formula & space group & case & functional & remark & result & lab value \\
\hline
Ni6AuCu2Sn3 & P-3m1 & +2% biaxial strain in the (0001) plane, other dimensions held & MACE-MPA-0 (machine-learned potential) & - & ΔE vs. the undeformed cell 11.55 meV per atom; mean in-plane stress (negative in compression) 6.267 GPa & - \\
rhombohedral Sn3Si2Ge5 & R3m & - & MACE-MPA-0 (machine-learned potential) & without LO-TO splitting & highest Γ-point phonon frequency 377 cm⁻¹ & - \\
monoclinic Ge3Si3N8 & Pm & ε = -3% along [001], all other strain components zero & PBEsol & - & CBM effective mass 0.38 m_e & - \\
cubic Mg2Pb & Fm-3m & - & r²SCAN & - & V/N 26.5 Å³ per atom & volume = 26.62 Å³/atom (diffraction) \\
orthorhombic InGa2P3 & Imm2 & P = 8 GPa & LDA & - & V/N 19.8 Å³ per atom & - \\
monoclinic In3GaN3As & Pm & -3.6% strain applied along the [100] axis & LDA & - & theoretical E_g 0.00 eV & - \\
thortveitite-type In2Ge2O7 & C2/m & ε = +2% along [010], all other strain components zero & rev-vdW-DF2 & - & orientationally averaged effective hole mass (harmonic average) 1.356 m_e & - \\
rhombohedral MgGeN2 & R3m & - & PBE & - & a-axis length 3.235 Å; cell parameter along the c axis 16.34 Å; mass density 4.202 g/cm³; average nearest-neighbor distance ⟨d_NN⟩ 1.899 Å & MgGeN2 (Pna21): density = 4.41 g/cm³ (X-ray density, X-ray powder diffraction) \\
orthorhombic SnGeC14 & Imm2 & - & PBE & - & V/N 7.9 Å³ per atom & - \\
cubic ZrSiO4 & F-43m & - & PBE+U & - & Voigt-Reuss-Hill Poisson ratio ν_VRH 0.408; longitudinal acoustic velocity (polycrystalline average) 7.789 km/s; polycrystalline transverse sound velocity 3.074 km/s; Debye temperature from elastic constants 360.9 K & ZrSiO4 (I41/amd): Debye temperature = 718 K (single crystal, from elastic constants, mean sound speed from measured single-crystal elastic constants); ZrSiO4 (metamict zircon): transverse speed of sound = 4.086 km/s (298 K, metamict, Hill average of single-crystal constants, ultrasonic pulse); ZrSiO4 (phase not stated): Poisson's ratio = 0.25 (298 K); ZrSiO4 (zircon, metamict): longitudinal speed of sound = 8.308 km/s (single crystal, 298 K, metamict (radiation-damaged), Hill average from single-crystal elastic constants, ultrasonic pulse) \\
cubic diamond (C) & - & - & PET-OMAD-S (machine-learned potential) & - & V/N 5.6 Å³ per atom & volume = 5.67 Å³/atom (303 K, diffraction) \\
zincblende CdS & - & -2% strain applied along the [001] axis & PBE+D3 & - & theoretical E_g^dir 0.996 eV & unstrained CdS (sphalerite, F-43m): band gap = 2.42 eV (298 K) \\
orthorhombic K2SnTe3 & Cmce & biaxially strained by -2.25% in the (010) plane & r2SCAN0 & - & theoretical E_g 2.47 eV & - \\
rhombohedral CaBi2SnO6 & R-3 & biaxially strained by -1.5% in the (0001) plane & SCAN & - & CBM effective mass 0.53 m_e & - \\
orthorhombic HfTa2ZrSi4 & Pmm2 & biaxially strained by +2% in the (001) plane & PBEsol & - & DOS within ~0.2 eV of E_F 0.431 states/eV per atom & - \\
chalcopyrite ZnSnP2 & - & biaxially strained by +1.6% in the (100) plane & PBEsol & - & CBM effective mass 0.06 m_e & - \\
rocksalt CdSe & - & initial structure: Pnma & PBE+D3(BJ) & - & E_f -0.50 eV per atom & CdSe (P63mc): formation enthalpy = -32.6 kcal/mol (300 K) \\
monoclinic WMoS2Se2 & Pm & +1.5% strain applied along the [100] axis & PBE & - & theoretical E_g^dir 1.498 eV & WMoS2Se2 (alloy, P63/mmc): optical gap = 1.74 eV (nanostructure, UV-Vis absorbance) \\
monoclinic In2Al2S3Se & Pm & - & PBEsol & - & a-axis length 4.538 Å; b-axis lattice constant 3.799 Å; cell parameter along the c axis 10.29 Å; mass density 4.296 g/cm³; average nearest-neighbor distance ⟨d_NN⟩ 2.439 Å; β (conventional cell) 90.48 deg & - \\
Cu2GaTlS4 & I-4 & - & MACE-MPA-0+D3(BJ) (machine-learned potential) & - & bulk modulus B_0 72 GPa & - \\
BaHfSe2 & R3m & - & PBEsol & - & DOS within ~0.2 eV of E_F 0.893 states/eV per atom; mean carrier speed at the Fermi energy 2.029 10⁵ m/s & - \\
orthorhombic Pd2NiZn & Pmm2 & - & SevenNet-0 (machine-learned potential) & - & E_f -0.23 eV per atom & - \\
hexagonal NaLiSe2 & P-6m2 & - & PBEsol & doubtful: the gap is so narrow that the bands may be inverted & orientationally averaged effective hole mass (harmonic average) 0.923 m_e & - \\
orthorhombic PHF2 & P212121 & biaxially strained by -1.5% in the (001) plane & HSE06@PBE & - & theoretical E_g^dir 4.131 eV & - \\